crystal  symmetry  case  observed  functional  remark  result
tetragonal ordered Ga₂CS₀.₅Se₀.₅  I4̄, tetragonal  -  -  HSE  -  electron effective mass 0.31 m_e
rhombohedral ordered YTe₀.₅Se₀.₅  R3m, rhombohedral  under uniaxial strain of +1.5% in the [112̄0] direction  -  HSE12s  -  volume 26.4 Å³/atom
tetragonal Pd₂AgZn  P4/mmm, tetragonal  -  -  r²SCAN  -  density of states within about 0.2 eV of the Fermi level 0.227 states/eV per atom; Drude plasma energy (mean over directions) 6.582 eV; Drude plasma energy (in the basal plane) 6.555 eV; Drude plasma energy (along c) 6.635 eV; resistivity times mean free path, ρλ (mean over directions) 12.11 10⁻¹⁶ Ω m²; resistivity times mean free path, ρλ (in the basal plane) 12.34 10⁻¹⁶ Ω m²
triclinic KCaI₂Br  P1, triclinic  -  -  HSE  -  theoretical smallest direct gap 5.131 eV
SnSiO4  I-4  +4.5% biaxial strain in the (001) plane  -  GAM  -  theoretical band gap 3.14 eV
tetragonal CoPt₄Ni  P4/mmm, tetragonal  -  -  EAM (force field)  -  elastic constant C44 93.16 GPa; Poisson's ratio (Hill average) 0.372; longitudinal speed of sound in a polycrystal 4.270 km/s; transverse speed of sound in a polycrystal 1.928 km/s; elastic Debye temperature 271.7 K
tetragonal Ca₂GaNbO₆  I4/m, tetragonal  -  -  GGA-PBEsol  -  static dielectric constant 43.7
tetragonal CsMg₄P₂As  P4/mmm, tetragonal  -  -  GGA-PBEsol  -  electron effective mass 0.34 m_e
orthorhombic HfZr₂NbN₄  Pmm2, orthorhombic  -  -  PET-OMat-S (machine-learned potential)  -  lowest optical phonon at the zone centre (negative if imaginary) 132.3 cm⁻¹
cubic CaCdCu₄  F4̄3m, cubic  -  -  GGA-PBEsol  -  bulk modulus 98 GPa
cubic PtAl₇  Fm3̄m, cubic  -  -  PET-OMat-S (machine-learned potential)  -  volume 15.6 Å³/atom
rhombohedral ordered In₀.₆Al₀.₄P₀.₂Sb₀.₈  R3m, rhombohedral  under biaxial strain of +3% in the (0001) plane  -  optB88-vdW  -  energy relative to the unstrained cell 16.09 meV/atom; mean in-plane stress, positive in tension 2.515 GPa
orthorhombic ordered Mg₀.₅Zn₀.₅S₀.₇₅Te₀.₂₅  Amm2, orthorhombic  -  -  GGA-PBEsol  -  lowest optical phonon at the zone centre (negative if imaginary) 45.90 cm⁻¹
AgGa2AsSe2  I-4m2  -  -  PET-OMat-S (machine-learned potential)  -  volume 25.2 Å³/atom
tetragonal CuGa₃As₂Te₂  P4̄m2, tetragonal  under biaxial strain of +1% in the (110) plane, other dimensions fixed  -  DFT-LDA  -  energy relative to the unstrained cell 1.990 meV/atom; mean in-plane stress, positive in tension 1.361 GPa
tetragonal Ta₅Rh  P4/mmm, tetragonal  under biaxial strain of +2% in the (001) plane  -  GGA-PBEsol  without LO-TO splitting  highest zone-center phonon 185 cm-1
orthorhombic SrGeO₂  Pmmn, orthorhombic  -  -  r²SCAN  -  static dielectric constant 7.0
orthorhombic AgNCO  Cmcm, orthorhombic  -  a = 3.88, b = 10.752, c = 5.804 Å (crystal structure redetermination, on the paper's own axes)  r2SCAN+D3(BJ)  doubtful  lattice constant a 3.680 Å; shortest distance from O to its first shell of neighbours 1.230 Å; longest distance from O to its first shell of neighbours 1.230 Å
zinc-blende MgSe  -  under biaxial strain of +2.4% in the (111) plane  -  MACE-MPA-0 (machine-learned potential)  -  volume 27.9 Å³/atom
rhombohedral Ba₃Zn₃SbAs₂H₃  R3, rhombohedral  -  -  r²SCAN  -  formation energy -0.85 eV/atom
Sr2PtAl  Amm2  -  -  AM05  -  density of states within about 0.2 eV of the Fermi level 0.631 states/eV per atom; mean Fermi velocity 4.176 10⁵ m/s
cubic TiAuGa  F4̄3m, cubic  under biaxial strain of -1.2% in the (001) plane  -  HSE  -  theoretical band gap 0.94 eV
triclinic ordered Zr₀.₇₅Ti₀.₂₅S₂  P1, triclinic  -  -  GGA-PBEsol  -  formation energy -1.49 eV/atom
tetragonal ordered In₀.₂₅Ga₀.₂₅Al₀.₅Sb  P4̄2m, tetragonal  -  -  OFR2  -  theoretical smallest direct gap 0.690 eV
rhombohedral La₂GaTe  R3̄m, rhombohedral  -  -  r²SCAN  -  formation energy -1.19 eV/atom
orthorhombic HfSn₃Zr₄N₂  Fmmm, orthorhombic  -  -  DFT-LDA  doubtful: it includes the strain energy of another functional's geometry  formation energy -0.56 eV/atom
half-Heusler TiPdSn  F4̄3m, cubic  -  -  PBEsol+DMFT  -  largest lasting moment of a d shell in the paramagnet 0.000 μB; largest instantaneous moment of a d shell 1.638 μB
Li2PtO3  C2/m  +0.75% uniaxial strain along [100]  unstrained Li2PtO3 (C2/m): band gap 2.3 eV (UV-visible reflectance)  B3LYP  -  theoretical band gap 4.04 eV
orthorhombic Nb₃TiC₂N₂  Pmm2, orthorhombic  cell parameters taken from Nb₃VC₂N₂  -  mBEEF  -  density of states within about 0.2 eV of the Fermi level 0.347 states/eV per atom
B3 BeS  -  under biaxial strain of -1.5% in the (001) plane  -  GGA-PBEsol  -  volume 13.9 Å³/atom
monoclinic ordered Cd₀.₅Hg₀.₅SbAs  Pm, monoclinic  -  -  HSE  -  density of states within about 0.4 eV of the Fermi level 0.331 states/eV per atom
monoclinic PbCdBr₂I₂  C2/m, monoclinic  -  -  rVV10  -  theoretical band gap 2.08 eV